Fe3CuN in Pm-3m by r²SCAN -> lowest energy change on exchanging the positions of two dissimilar atoms 0.14 eV
Ge3Te2S in No. 164 by r2SCAN+rVV10 -> V/N 23.8 Å³/atom
Th2Mg3Cd in No. 194 by r2SCAN+rVV10 -> V/N 25.5 Å³/atom
K2HgO2 in I4/mmm by r²SCAN -> V/N 21.2 Å³/atom [experiment: volume = 21.42 Å³/atom (diffraction)]
Y3N2 in No. 12 by r2SCAN+rVV10 -> elastic shear modulus 75 GPa, elastic modulus 184 GPa
Sr23Ni24TiO72 in No. 1 by r2SCAN+U (remark: the magnetic order is undecided) -> net magnetic moment μ 0.02 μB/atom
TiTaRu2 in No. 225, compare: mixture by RPBE against the same mixture relaxed again -> ΔE_RPBE vs. competing-phase mixture 24 meV atom⁻¹
Nb25S48 in No. 8 by r2SCAN+rVV10 -> V/N 19.3 Å³/atom
euclase (BeAlSiO4(OH)), (010) facet by r²SCAN -> IP 7.33 eV
MgGa2Te2S2 in No. 166 by the study of doping limits (r2SCAN+rVV10, against HSE06's band edges) -> depth of the n-type pinning level below the bottom of the conduction band -0.12 eV, p-type doping limit relative to the valence band maximum 0.46 eV, lower of the two doping limits, each measured into the gap from its band edge -0.12 eV
Ni5ZrO4(BO3)2 in No. 62, neutral O-site vacancy (VO), O-rich conditions by r2SCAN+U -> defect formation enthalpy ΔH_f 5.37 eV
(101)-oriented ZrTi2Ga4 surface in No. 139 by r²SCAN -> adsorption energy E_ads of F at the r2SCAN level -1.782 eV
BaSrNiWO6 in No. 216, wavelength: 589 by HSE -> n(589 nm, HSE06) 2.16, double refraction at 589 nm calculated from HSE06 hybrid-functional bands 0.000
Mn5Co6Ga in No. 65, neutral Co-site vacancy (VCo), Co-rich conditions by r²SCAN -> defect formation enthalpy ΔH_f 1.71 eV
(100)-oriented Zn2BeO3 surface in No. 36 by r2SCAN+rVV10 (remark: from the mean of two faces 0.3 eV apart; about 0.6 eV less on a face of like energy) -> semi-local DFT ionization potential (IP) 6.80 eV, EA (semi-local DFT) 4.17 eV
(0001)-oriented 4Hb-tantalum(IV) sulfide surface by PET-MAD, on structures that it relaxed and DFT didn't (remark: on the second side of (0001), next to S) -> H2 dissociation barrier starting from the gas-phase molecule, with energies and relaxed structures from a machine-learned interatomic potential 1.34 eV, MLIP activation barrier E_a for dissociation of adsorbed H2 at MLIP-optimized geometries 1.44 eV, transition-state energy for H2 dissociation (MLIP energies and geometries) 1.34 eV, MLIP energy of adjacent coadsorbed H2 fragments (MLIP-relaxed structures) -0.14 eV